First-principles data

| compound | space group | case | theory | result | experiment |
|---|---|---|---|---|---|
| SrCd2Sb2 | P-3m1, trigonal | - | r2SCAN+rVV10 | E_form -0.64 eV per atom | - |
| γ-indium monoselenide | R3m, rhombohedral | - | GW (G0W0@r2SCAN) | theoretical electronic band gap 1.44 eV | band gap 1.35 eV (layered bulk crystal, polytype not specified, optical transmission) |
| RbBaGdH6 | Cc, monoclinic | - | DFT-r2SCAN | V/N 15.9 A^3/atom | - |
| CsBi | P2_1/c, monoclinic | - | DFT-PBE | magnetic moment per atom 0.00 μB per atom | - |
| TaNiB | Pnma, orthorhombic | - | DFT-r2SCAN | E_form -0.67 eV per atom | - |
| wolframite-type manganese molybdate | P2/c, monoclinic | - | r2SCAN+U+rVV10 | E_form -2.07 eV per atom | MnMoO4 (C2/m): formation enthalpy -284.8 kcal/mol (298 K, solution calorimetry) |
| RaBa2Sb2 | P-3m1, trigonal | - | DFT-r2SCAN | E_form -1.24 eV per atom | - |
| HfCuSn | P6_3/mmc, hexagonal | - | DFT-r2SCAN | shear modulus G 64 GPa; tensile modulus 165 GPa | - |
| YTa2C2 | R-3m, rhombohedral | - | DFT-PBE | V/N 14.7 A^3/atom | - |
| Rb2Sc2SnSe5 | P2_1/m, monoclinic | compare: mixture | DFT-PBE | equilibrium volume V_0 (GGA-PBE) 32.50 A^3/atom; formation energy (DFT-PBE) -1.354 eV per atom | - |
| LaNi2Sn2 | I4/mmm | - | DFT-r2SCAN | theoretical electronic band gap 0.00 eV | - |
| Al2CrMoO6 | R3, rhombohedral | - | DFT-HSE06 | theoretical electronic band gap 3.01 eV | - |
| GdBi2O4F | P4/mmm | - | DFT-r2SCAN | magnetic moment per atom 0.00 μB per atom | - |
| KSbS2 | C2/c, monoclinic | - | HSEsol | theoretical electronic band gap 2.12 eV | band gap 1.67 eV (polycrystal, 300 K, database entry flagged as not calculated) |
| Rb2Lu3AuO6 | R-3m, rhombohedral | - | PBEsol, Reuss's bound at 300 K | PBEsol-calculated K_Reuss at room temperature 95 GPa | - |
| Ag2ZrTe3 | C2/m, monoclinic | - | DFT-HSE06 | theoretical direct band gap 1.09 eV | - |